Calculated properties

Within PBE, a (11-20) surface slab of ZrWC2 (about 9 Å thick (on the ordered crystal's own axes)) is found to have a work function Φ of 3.82 eV. Within PBE0@PBE, a neutral chlorine vacancy in Ca3PCl3 perovskite (28-atom cell) is found to have a computed HOMO-LUMO gap of 1.863 eV and a highest spin magnetic moment among all atomic sites of 0.022 μ_B. monoclinic Mn2V2O7 in C2/m, No. 12 was studied in r2SCAN, where its net spin moment equals 0.91 μ_B/atom. Within SevenNet-l3i5+D3(BJ) (machine-learned potential), 2H-CuScO2 (11-20) in P6_3/mmc, No. 194 (6.4 Å film) is found to have a surface energy per unit area of 1.25 J/m². trigonal CdCuS2 (11-20) in P3m1, No. 156 (5.7 Å film) was studied in PBE (remark: doubtful: it includes the strain energy of another functional's geometry), where its surface energy per unit area equals 0.34 J/m². Within PBE, a neutral rhodium vacancy in tetragonal RhCoAl2 in P4/mmm, No. 123 (32-atom cell) is found to have a maximum change in position of a host atom of 0.078 Å. N substituting for C (next to 4 Si) in GeSi3C3Sn in P3m1 (16.7% N) was studied in SCAN, where its mean density of states in a window of roughly ±0.4 eV centred on E_F equals 0.148 states/eV per atom. Within PBEsol, trigonal Zr2TaC3 (10-10) in P-3m1, No. 164 (11.2 Å film) is found to have a mean density of states in a window of roughly ±0.2 eV centred on E_F of 0.401 states/eV per atom. hexagonal ThRh2 (10-10) in P6_3/mmc, No. 194 (12.1 Å film) was studied in PBEsol, where its work function Φ equals 3.43 eV. A neutral germanium vacancy (site 9 of 15) in trigonal ordered Si0.0625Ge0.9375 in P3m1, No. 156 (48-atom cell) was studied in PBEsol, where its average displacement of first-nearest-neighbor atoms away from the defect site equals -0.472 Å and its maximum change in position of a host atom equals 0.591 Å. Measurements on ZnTe (zincblende, F-43m) find an electron affinity of 3.53 eV. cubic ZnTe (110) in F-43m, No. 216 (17.5 Å film) was studied in HSE06@PBE, where its electron affinity (EA) equals 3.47 eV. In the lab, bulk BP (F-43m) shows a band gap of 2.1 eV. Within HSE06, zinc-blende BP (110) in F-43m, No. 216 (11.2 Å film) is found to have a computed bandgap energy of 1.04 eV. A neutral germanium vacancy in antifluorite Mg2Ge (24-atom cell) was studied in PBEsol (remark: doubtful: the moment doesn't fit the electron count, so bands are partly filled on this k-mesh), where its net spin magnetic moment per cell equals 0.814 μ_B and its highest spin magnetic moment among all atomic sites equals 0.014 μ_B. Within SevenNet-0 (machine-learned potential), tetragonal BaPbHfSnO6 in I-4, No. 82 is found to have a largest normal-mode wavenumber at the simulation cell's Brillouin-zone center of 729.7 cm-1. cubic K2CrF6 was studied in PBEsol, where its highest spin magnetic moment among all atomic sites equals 1.884 μ_B. Experimentally, Co2B (I4/mcm) has a = 5.012, c = 4.22 Å (C16 (CuAl2 type)). tetragonal Co2B in I4/mcm, No. 140 was studied in PBE, where its lattice constant a equals 4.960 Å and its lattice constant c equals 4.266 Å. Within PBE, SnPbSi4C5Ge in Pm is found to have a volume per atom of 14.3 Å^3/atom. A neutral gallium vacancy in hexagonal InGaSSe in P-6m2, No. 187 (32-atom cell) was studied in PBE+D3(BJ), where its average displacement of first-nearest-neighbor atoms away from the defect site equals 0.038 Å and its maximum change in position of a host atom equals 0.586 Å. Within PET-MAD-S 1.6+D3(BJ) (machine-learned potential), monoclinic BiSbSeTe2 in C2/m, No. 12 is found to have an E_f of -0.29 eV per atom. orthorhombic FeNiF4 (010) in Cmmm, No. 65 (10.1 Å film) was studied in PBEsol, where its mean density of states in a window of roughly ±0.2 eV centred on E_F equals 0.840 states/eV per atom, its spin polarization around the Fermi energy equals -100 % and its highest spin magnetic moment among all atomic sites equals 3.786 μ_B. tetragonal MoGeSi (110) in I4mm, No. 107 (6.9 Å film) was studied in WC (remark: doubtful: it includes the strain energy of another functional's geometry), where its surface energy per unit area equals 2.10 J/m². Within PBE, monoclinic AlGa5As6 (010) in Cm, No. 8 (12.2 Å film) is found to have a computed bandgap energy of 0.99 eV. Substitutional indium on the lead site (site 2 of 2) in rhombohedral Pb2SnTiO6 in R3m, No. 160 (1 in 6) was studied in PBEsol, where its computed HOMO-LUMO gap equals 0.000 eV. The (0001) surface of ScInO3 in R-3 (14.5 Å film) was studied in PBE, where its mean distance to the closest neighbouring atom equals 2.079 Å, its extent of the slab's atomic coordinates along the surface normal equals 12.45 Å and its shortest interatomic distance equals 2.004 Å. monoclinic GeSi3C (010) in Cm, No. 8 (5.3 Å film) was studied in PBE, where its work function Φ equals 4.66 eV. As measured, bulk NiAl3 (Pnma) has a band gap of 0 eV (metallic, no gap). Within PBEsol, monoclinic NiAl3 (010) in C2/m, No. 12 (4.2 Å film) is found to have a computed bandgap energy of 0.00 eV. Within EAM (force field), monoclinic CuAl5 in P2/m, No. 10 is found to have an arithmetic mean of the Voigt and Reuss shear moduli of 44.26 GPa and an aggregate Young's modulus Y (VRH) of 118.6 GPa. Within PBE, a (110) surface slab of GaSb (about 11 Å thick, with As for the outermost Sb) is found to have an ionisation energy of 4.61 eV. In the lab, bulk CuInSSe (I-42d) shows a band gap of 1.25 eV (powder, diffuse reflectance). Within PBE, monoclinic CuInSSe (010) in Cc, No. 9 (4.0 Å film) is found to have a computed direct gap E_g,dir of 1.370 eV. When bulk RuGe (B20 cubic, P213) is measured, the band gap is 0.15 eV (ceramic, electrical resistivity). Within HSE06, cubic RuGe (110) in Pm-3m, No. 221 (17.0 Å film) is found to have a computed bandgap energy of 0.00 eV. tetragonal Pt5Rh3 in I4/mmm, No. 139 (under -0.5% of biaxial strain in the (001) plane) was studied in LDA, where its mean density of states in a window of roughly ±0.4 eV centred on E_F equals 1.564 states/eV per atom. Experimentally, BaO (Fm-3m) has an electron affinity of 0.57 eV (powder, quoted from Tsou and Hensley). Within PBEsol, the (110) surface of rock-salt BaO in Fm-3m (5.9 Å film) is found to have an electron affinity (EA) of 1.59 eV.